Computed values

| Formula | Symmetry | Case | measured | Functional | Remark | Result |
|---|---|---|---|---|---|---|
| SrPbZr2O6 | P4/mmm | on the lattice of SrCaZr2O6 | - | DFT-LDA | - | calculated smallest direct gap 3.108 eV |
| CsCl-type MgPd | - | - | volume = 15.19 Å³/atom (diffraction) | r2SCAN meta-GGA | - | volume 15.7 Å³/atom |
| WMoGeSi3 | Amm2 | +3% uniaxial strain along [100], other dimensions held | - | DFT (PBE) | doubtful | density of states within about 0.2 eV of the Fermi level 0.114 states/eV per atom |
| AlIn3N6Sc2 | Amm2, #38 | -1.5% uniaxial strain parallel to [010] | - | DFT (PBEsol) | - | volume 11.5 Å³/atom |
| HfO8Ti2Zr | Pm, #6 | +1% uniaxial strain parallel to [001] | - | DFT (PBE) | - | volume 19.0 Å³/atom |
| HfN2OSi | Cc, #9 | - | - | DFT (PBE) | doubtful: it includes the strain energy of another functional's geometry | formation energy -1.87 eV/atom |
| CoV2 | Fm-3m, #225 | - | - | DFT-LDA | - | lowest optical phonon at the zone centre (negative if imaginary) 223.6 cm⁻¹ |
| Co4NiRh | P3m1, #156 | uniaxial strain ∥ [1-100]: +2.25%, transverse dimensions constant | - | DFT (PBEsol) | doubtful | energy relative to the unstrained cell 6.663 meV/atom |
| MnSb2V | P-3m1, #164 | - | - | DFT (PBEsol) | - | density 7.536 g/cm³; mean distance to the nearest neighbour 2.673 Å; lattice constant a 3.916 Å; lattice constant c 5.796 Å; mean distance from the Sb site to its 6 nearest neighbours 2.686 Å |
| Bi2GaInO6 | P-6m2, #187 | pressure: 3 GPa | - | DFT (PBE) | - | mean electron effective mass 0.39 m_e |
| Mo2S3Se5W2 | P3m1, #156 | - | - | DFT-LDA | - | hole mass (harmonic mean over directions) 0.878 m_e |
| B2 TiNi | Pm-3m | - | - | DFT (PBE) | - | density of states within about 0.2 eV of the Fermi level 1.414 states/eV per atom; mean Fermi velocity 3.348 10⁵ m/s |
| BiScO3 | P4mm | at 16 GPa | BiScO3 (C2) at ambient pressure: volume = 13.73 Å³/atom (diffraction) | DFT (PBEsol) | - | volume 12.4 Å³/atom |
| Ti5Ga4 | P63/mcm | +3% uniaxial strain along [0001] | - | DFT (PBEsol) | - | density of states within about 0.4 eV of the Fermi level 1.069 states/eV per atom; energy relative to the unstrained cell 7.360 meV/atom; uniaxial stress, positive in tension 5.417 GPa |
| HfTi4Se10 | P-3m1 | -2.4% biaxial strain in the (0001) plane | - | optB88-vdW | - | volume 22.4 Å³/atom |
| Ge2Te5V2 | P3m1, #156 | - | - | rVV10 | - | volume 27.6 Å³/atom |